Calculated properties

## ordered Hf0.5Ti0.5Se2 (Pc), (010) slab, film 19.4 angstroms in thickness
MACE-MPA-0 (machine-learned potential) results
surface energy: 0.59 J/m2

## Ga2AlP3 (P3m1), tin substituting for gallium (site 1 of 2), 1 out of 8
DFT-PBEsol results
substitution energy: 1.67 eV

## CaCu5-type LaNi5 (P6/mmm), Ba substituting for La, 25% Ba
DFT-PBE results
density of states within about 0.4 eV of the Fermi level: 1.152 states/eV per atom
spin polarisation near the Fermi level: -37.75 %
net spin moment of the cell: 6.227 μB
largest spin moment on one atom: 0.378 μB

## TiNbB2 (Amm2), (010) slab, film 9.8 angstroms in thickness
DFT-r2SCAN results
density of states within about 0.2 eV of the Fermi level: 0.585 states/eV per atom

## InGaO3 (R32)
DFT (LDA) results
volume: 11.0 Å³/atom
observed: InGaO3 (P63/mmc): volume = 11.42 Å³/atom (diffraction)

## Li4NH (I41/a), C substituting for N, 1 in 10
HSE06@PBE results
theoretical widest gap near the Fermi level: 1.471 eV
theoretical gap between filled and empty levels: 1.471 eV
net spin moment of the cell: 1 μB
largest spin moment on one atom: 0.207 μB

## TaW (Cmmm), (100) slab, film 6.4 angstroms in thickness
DFT-r2SCAN results
work function: 4.01 eV

## InAlAsBi (R3m), (11-20) slab, film 6.7 angstroms in thickness
RPBE results
ionization energy: 4.43 eV